First-principles data

[r2SCAN+D3(BJ)] Cd2Se3Zn in P3m1, no. 156, -3% [0001] uniaxial strain: calculated smallest valence-to-conduction band gap at the same k-point = 1.143 eV; vs lab value: unstrained Cd2Se3Zn (alloy, P63mc): band gap = 1.99 eV (295 K, photoluminescence)
[DFT (LDA)] TiGaAs in P4/nmm: V/N = 15.9 Å3/atom
[DFT-PBEsol] AsBa2Mn2Ni2Sb3 in C2, no. 5: magnetization M = 0.64 μ_B/atom
[DFT-HSE06] OsIr7 in Fm-3m: V/N = 14.0 Å3/atom